Simulation summary

Compound  Symmetry  System  Functional  Remark  Result  experiment
trigonal ZrCo2P2  P-3m1  -  MACE-MPA-0 (machine-learned potential)  -  lowest ω_opt(Γ) (< 0 if imaginary) 147.9 cm-1  -
CuGa5O8  F-43m  -  r²SCAN  -  lattice parameter a 8.328 Å; ρ_calc 6.211 g/cc; average nearest-neighbor distance 1.943 Å; Ga–neighbour distance averaged over the 4 closest atoms 1.963 Å  -
tetragonal LiAgAl2Te4  I-4  -  PET-OMAD-S (machine-learned potential)  -  bulk modulus 37 GPa  -
tetragonal FrCs4HBr4  I4/m  [100] axis strained by +3%, remaining dimensions unchanged  HSE06  -  average nearest-neighbor distance 3.547 Å; shortest Cs–neighbor distance in the first coordination shell 3.432 Å; maximum first-shell Cs–neighbour separation r_max 3.893 Å  -
alpha-cristobalite silica  -  +1% isotropic strain within the (110) plane  BEEF-vdW  -  cell volume per atom 15 Å3/atom  unstrained SiO2 (P41212): volume 14.40 Å³/atom (338 K, diffraction)
triclinic ZnPbSn2P3Sb  P1  -  PET-OMAD-S (machine-learned potential)  -  cell volume per atom 27 Å3/atom  -
tetragonal MgGa2SnN4  I-42m  -  AFQMC  -  cohesive energy per atom 4.332 eV per atom  -
monoclinic InAlBAs3  Cm  -  PET-OMAD-S (machine-learned potential)  -  elastic Debye temperature θ_D 342.1 K  -
NbRhCo4  F-43m  -  HSE06  doubtful  E_f -0.2 eV per atom  -
LiAuH2  R-3m  -2% uniaxial strain along [11-20]  PBEsol+D3  -  theoretical band gap 0.0 eV  -
tetragonal SrAuAl3  I4mm  -  SOGGA  -  average DOS within approximately ±0.2 eV of the Fermi level 0.378 states/eV per atom  -
rhombohedral AuSn2Sb  R-3m  -  PET-OMat-S (machine-learned potential)  -  elastic tensor component C44 41.78 GPa; Poisson's ratio (Hill) 0.299; longitudinal acoustic velocity (polycrystalline average) 3.215 km s⁻¹; S-wave velocity of the polycrystalline material 1.722 km s⁻¹; elastic Debye temperature θ_D 192.0 K  -
Li2ClI  I-42d  -  r²SCAN  without LO-TO splitting  maximum zone-center phonon frequency (no LO-TO splitting) 382 cm-1  -
monoclinic tellurium dioxide  C2  at p = 6 GPa  PBEsol  -  lowest ω_opt(Γ) (< 0 if imaginary) 125.3 cm-1; directionally averaged lattice thermal conductivity κ_L at 300 K 3.852 W/mK; lattice thermal conductivity (κ_xx + κ_yy + κ_zz)/3 at 300 K with one isotope per element 3.873 W/mK  TeO2 (paratellurite, P41212) at ambient pressure: thermal conductivity 3 W/(m K) (single crystal)
trigonal CaVZnF6  P312  -  r²SCAN  -  maximum atom-resolved spin moment 2.430 Bohr magnetons  -
tetragonal CeFeGe3  I4mm  [001] axis strained by +2%, remaining dimensions unchanged  rSCAN  -  E_strained − E_unstrained 3.224 meV per atom; uniaxial stress σ (positive in tension) 3.513 GPa  -
trigonal PdCuSb2  P-3m1  -  HISS  doubtful  mean Fermi velocity ⟨v_F⟩ 9.155 10⁵ m/s  -
ZnO  F-43m  -2.4% uniaxial strain along [110]  HSE06  -  ρ_calc 5.708 g/cc; average nearest-neighbor distance 1.973 Å; shortest O–neighbor distance in the first coordination shell 1.973 Å; maximum first-shell O–neighbour separation r_max 1.976 Å; average Poisson strain 0.825 %  unstrained ZnO (phase not stated): density 5.68 g/cm³ (single crystal, hexagonal, class 6mm)
trigonal CaZn2As2  P-3m1  -3% isotropic strain within the (0001) plane  r²SCAN  -  effective mass of electrons 0.31 mₑ  -
orthorhombic LaZrC  Pmmn  -  HSE06  -  theoretical band gap 0.0 eV  -
D022 MoNi3  -  -  r²SCAN  -  E_f 0.0 eV per atom  -
monoclinic CaMo2O5  P21/m  -  PBEsol+DMFT  -  maximum dynamically screened moment of a d shell in the paramagnetic state 0.141 Bohr magnetons; highest instantaneous on-site magnetic moment of the d electrons 1.608 Bohr magnetons; quasiparticle mass renormalisation 1.103  -
trigonal Sn3S2Se4  P-3m1  +4.5% isotropic strain within the (0001) plane  r²SCAN+D3(BJ)  -  lowest ω_opt(Γ) (< 0 if imaginary) 21.41 cm-1  -
cubic PdSn2  Fm-3m  -  LDA  -  lowest ω_opt(Γ) (< 0 if imaginary) 135.3 cm-1  -
cubic Mg2Sc6NO  Fm-3m  -  PBEsol  -  E_f -1.1 eV per atom  -
monoclinic Lu6N3S2O  C2/m  -  HSE06  without LO-TO splitting  maximum zone-center phonon frequency (no LO-TO splitting) 482 cm-1  -
trigonal MgCd2Zn3Te6  P3m1  -  r²SCAN  without LO-TO splitting  maximum zone-center phonon frequency (no LO-TO splitting) 279 cm-1  -
trigonal ZrVCSi  P-3m1  -  PET-OMAD-S (machine-learned potential)  -  cell volume per atom 13 Å3/atom  -
hexagonal ZrWIr6  P-6m2  -  HISS+SOC  -  theoretical band gap 0.0 eV  -
tetragonal TiV3C2N2  I4/mmm  -  r²SCAN-L  -  average DOS within approximately ±0.2 eV of the Fermi level 0.638 states/eV per atom  -
orthorhombic Mg3RhGa2  Immm  -  HSEsol  doubtful: it relaxed to a cell whose proportions differ from the given one's by over 8%  lowest ω_opt(Γ) (< 0 if imaginary) 73.39 cm-1  -
cubic Ba2ZrPdO6  Fm-3m  -  PBEsol  -  bulk modulus 167 GPa  -